compound; symmetry; system; theory; remark; result; measured
phi-AgIn₂; I4/mcm; -4.5% biaxial strain in the (110) plane; HSE; -; softest optical mode frequency at q = 0 (negative if unstable) 44.19 cm^-1; -
SrRh₂P₂ (strontium rhodium phosphide); P3₂21; -; HSE; -; electron effective mass m* 0.46 m_0; -
WO₃ (tungsten oxide); P2₁/c; +1.2% shear strain between [001] and [010]; r²SCAN; -; longest O–neighbour distance in the first coordination sphere 2.005 angstrom; -
Sr₂F₂ClBr; P4mm; -; r²SCAN; -; "ρ 4.336 g/cc; average nearest-neighbor distance ⟨d_NN⟩ 2.720 angstrom; lattice constant a 4.167 angstrom; c 7.246 angstrom; average distance from the Sr site to its 4 nearest neighbors 2.502 angstrom"; -
AuRh; P-6m2; on the lattice of IrRh; HSE; -; magnetic moment per atom 0.62 Bohr magnetons per atom; -
Sc₂InAlN₄ (scandium indium aluminum nitride); Cmmm; -; SevenNet-0 (machine-learned potential); -; softest optical mode frequency at q = 0 (negative if unstable) 135.5 cm^-1; -
In₅PAs₂Sb₂; C2/m; -; HISS; -; DOS within ~0.2 eV of E_F 0.339 states/eV per atom; -
BaCd₂AgSi (barium cadmium silver silicide); I4mm; -; r²SCAN; -; "ρ 6.672 g/cc; average nearest-neighbor distance ⟨d_NN⟩ 2.841 angstrom; lattice constant a 4.588 angstrom; c 11.78 angstrom; average distance from the Cd site to its 4 nearest neighbors 2.828 angstrom"; -
NaBO₂; I4̄2d; -; MACE-MPA-0 (machine-learned potential); -; softest optical mode frequency at q = 0 (negative if unstable) 146.5 cm^-1; -
Cs₃AuBr₂ (cesium gold bromide); I4/mmm; -; DFT-LDA; -; calculated E_gap 2.71 eV; -
LaAuSe₂ (lanthanum gold selenide); Pnnm; -3% biaxial strain in the (010) plane; MN15; -; calculated direct band gap 3.538 eV; -
intermetallic CoAu₂CuSn₂; Immm; +0.75% uniaxial strain along [100]; PET-OMat-S (machine-learned potential); not the ground state; "strain energy 0.193 meV per atom; uniaxial stress (+ tensile, − compressive) 0.451 GPa"; -
body-centered cubic Rh; -; -; GGA-PBEsol; -; volume 13.9 Å3/atom; Rh (Fm-3m): volume 13.75 Å³/atom (diffraction)
BaSr2CaO4; P4/mmm; -; AM05; -; "⟨ε_∞⟩ 3.963; static refractive index n(0) averaged over directions 1.991; optical anisotropy Δn (n_e − n_o) 0.000"; -
Ga₄Te₂SeS; R3m; -; PET-MAD-S 1.6+D3(BJ) (machine-learned potential); -; bulk modulus B 29 GPa; -
Ag₈SF₆; R3̄; -; SevenNet-0 (machine-learned potential); -; volume 16.9 Å3/atom; -
Zn3SeS2; Cc; -; r²SCAN; -; formation energy -0.94 eV/atom; -
Rb₂TlInO₄ (rubidium thallium indium oxide); P2/m; -; TM; -; formation energy -1.40 eV/atom; -
BaNiO₃ (barium nickel oxide); P6₃mc; +3% uniaxial strain along [11-20]; GGA-PBEsol; doubtful; low-frequency dielectric constant 27.6; -
RePd₂PtO₆ (rhenium palladium platinum oxide); Cmmm; -; vdW-DF2; -; calculated E_gap 0.00 eV; -
K2NiF4-type Rb₂MgF₄; I4/mmm; -; HSE; -; "lattice constant a 4.083 angstrom; c 13.90 angstrom; ρ 3.888 g/cc; average nearest-neighbor distance ⟨d_NN⟩ 2.264 angstrom; min. Mg–1NN distance 1.998 angstrom; longest Mg–neighbour distance in the first coordination sphere 2.041 angstrom"; a = 4.055, c = 13.79 Å (K2NiF4 type)
HfSnTe4; P3m1; -; DFT-LDA; -; calculated E_gap 0.00 eV; -
SrSnV₂O₈ (strontium tin vanadium oxide); P3̄m1; -; GGA-PBEsol; -; calculated direct band gap 3.369 eV; -
RhInO₄ (rhodium indium oxide); P2₁/c; -; r²SCAN; -; average distance between Rh and its 6 nearest neighbours 1.950 angstrom; -
CdIn₂Te₂Se₂; C2; -; WC; doubtful: it includes the strain energy of another functional's geometry; formation energy -0.41 eV/atom; -
Cd₃Zn₂Se₂Te₃; R3m; +1.5% biaxial strain in the (0001) plane; Stillinger-Weber (force field); -; volume 29.7 Å3/atom; -
LaMoN₃ (lanthanum molybdenum nitride); Pmc2₁; +1.6% uniaxial strain along [010]; r²SCAN; -; low-frequency dielectric constant 57.3; -
intermetallic Sc₂Zr₂Ag; I4/mmm; -; HSE; -; calculated E_gap 0.00 eV; -
Bi₂SeO₆; Ccce; -; DFT-LDA; -; calculated E_gap 2.15 eV; -
SnSSe; I4₁md; +0.5% uniaxial strain along [110]; GGA-PBEsol; -; "softest optical mode frequency at q = 0 (negative if unstable) 49.03 cm^-1; average lattice thermal conductivity at 300 K 4.097 W/(m K); basal-plane (⊥ c) lattice thermal conductivity at T = 300 K 4.167 W/(m K); c-axis lattice thermal conductivity at 300 K 3.956 W/(m K); isotropic average of the lattice thermal conductivity tensor at 300 K in the absence of isotopic disorder 4.146 W/(m K)"; -
Al₃PSb₂; Imm2; +4.5% biaxial strain in the (001) plane, other dimensions held; r²SCAN; -; "average nearest-neighbor distance ⟨d_NN⟩ 2.550 angstrom; min. Sb–1NN distance 2.716 angstrom; longest Sb–neighbour distance in the first coordination sphere 2.767 angstrom"; -
Pt₂CuB (platinum copper boride); Imma; -; HSE12s; -; DOS within ~0.4 eV of E_F 0.258 states/eV per atom; -